[PBE] palladium(IV) fluoride (PdF4) (I4_1md, No. 109): energy of formation = -1.23 eV/atom
[PBE] ordered SnS0.4Se0.6(11-20) (R-3m, No. 166), 4.2 Å film: mean distance to the nearest neighbour = 2.716 Å, distance between the film's outermost nuclei = 2.118 Å, shortest distance between two atoms = 2.652 Å
[PET-MAD-S 1.6 (machine-learned potential)] Ir3TeSe5 (Cm, No. 8): energy of formation = -0.38 eV/atom
[PW91] wurtzite magnesium telluride(11-20), 11.4 Å film: surface energy = 0.32 J/m2
[PBE] ordered Mg0.5Zn0.5SnO2 (Cmmm, No. 65): density of states within about 0.4 eV of the Fermi level = 0.149 states/eV per atom
[PBEsol] monoclinic KO3Cl, neutral chlorine monovacancy (VCl), 40-atom cell: net spin moment of the cell = 1 μB, largest spin moment on one atom = 0.274 μB
[PBEsol] TaCr2(10-10) (P6_3/mmc, No. 194), 8.4 Å film (remark: doubtful): density of states within about 0.2 eV of the Fermi level = 1.258 states/eV per atom
[LDA] NbOSe (P6_3mc, No. 186), 2D sheet, 2 layers: cleavage energy = 0.15 J/m2
[RPBE] Si8GeCSn6 (Cm, No. 8): density of states within about 0.4 eV of the Fermi level = 0.210 states/eV per atom
[PBE] tin(II) sulfide (SnS), 2D sheet: electron affinity = 3.15 eV
[vdW-DF-cx] HfZrTi2Si8 (Cm), neutral Hf interstitial, 24-atom cell, from the pure elements (remark: doubtful: it includes the strain energy of another functional's geometry): defect formation energy = 4.21 eV
[HSE06@PBE] beta-zinc diphosphide(001), 11.2 Å film: theoretical band gap = 0.86 eV; vs experiment: bulk ZnP2 (beta, monoclinic, P21/c): band gap = 1.6 eV (exciton optical spectroscopy)
[LDA] In3Ga2P4As (Imm2): mean electron mass = 0.05 m_e
[PBE0@PBE] CuPt-type In0.5Ga0.5P(11-20), 4.0 Å film: electron affinity = 3.01 eV
[PBE] alpha-cristobalite GeO2 (P41212), Bi substituting for Ge, 1 in 8: theoretical widest gap near the Fermi level = 1.953 eV, theoretical gap between filled and empty levels = 0.375 eV; vs experiment: undoped GeO2 (rutile, P42/mnm): band gap = 4.68 eV (10 K, optical absorption)
[rev-vdW-DF2] Pt3TeS3Se2 (Cm, No. 8) (remark: doubtful): density of states within about 0.4 eV of the Fermi level = 0.240 states/eV per atom